First-principles data

Crystal; Space group; System; Functional; Remark; Result; lab value
C5Sn4W; P3m1; -; r²SCAN; -; "lattice constant a 3.494 Å; lattice constant c 14.59 Å; density 7.737 g/cm³; mean distance to the nearest neighbour 2.129 Å"; -
NSiTi2; R-3m; -; PBEsol+DMFT; -; "largest lasting moment of a d shell in the paramagnet 0.119 μB; largest instantaneous moment of a d shell 1.557 μB; mass enhancement of the quasiparticles 1.177"; -
Mg3CdHf4Ni6; Pm; -; r²SCAN; -; energy of formation -0.20 eV per atom; -
HfIr; P4/mmm; -; PBEsol; -; volume 16.9 Å³ per atom; -
C12H14MnN4O14; P-1; at 0.5 GPa; r²SCAN+rVV10; -; volume 9.0 Å³ per atom; C12H14MnN4O14 (P-1) at ambient pressure: volume 9.99 Å³/atom (297 K, diffraction)
Co3PdTe8; C2/m; ε_[010] = +0.8%, uniaxial; PET-OMat-S (machine-learned potential); -; volume 23.8 Å³ per atom; -
TaIr3O8; R-3; -; TM; -; energy of formation -1.29 eV per atom; -
Ba2Ni3O2Sb2; I4/mmm; -; rMS-RPBEl; -; "density of states within about 0.2 eV of the Fermi level 0.501 states/eV per atom; spin polarisation near the Fermi level 9.24 %"; -
dimagnesium carbide; Fm-3m; (001)-plane biaxial strain: -2.25%; DD-r²SCANH; -; computed band gap 1.62 eV; -
Re; P63/mmc; -; HSE06; -; "density of states within about 0.2 eV of the Fermi level 0.525 states/eV per atom; mean Fermi velocity 7.023 10⁵ m/s"; -
CuAgSbO3; Pc; at 10 GPa; PET-OMat-S+D3(BJ) (machine-learned potential); -; volume 12.0 Å³ per atom; -
GaIn2N3; P3m1; -; PBEsol; -; volume 14.1 Å³ per atom; -
Zr2SSe3; P-1; -; PET-MAD-S 1.6 (machine-learned potential); doubtful: it includes the strain energy of another functional's geometry; energy of formation -1.64 eV per atom; -
Cu3Lu2Y; P4/mmm; -; SevenNet-l3i5 (machine-learned potential); -; volume 19.9 Å³ per atom; -
Co6FeNi2; Immm; -; r²SCAN; doubtful: two programs disagree under PBEsol; "density of states within about 0.2 eV of the Fermi level 0.929 states/eV per atom; spin polarisation near the Fermi level -70.36 %"; -
Lu4P3Bi; Pm-3m; -; SOGGA11; without LO-TO splitting; top optical phonon 239 cm⁻¹; -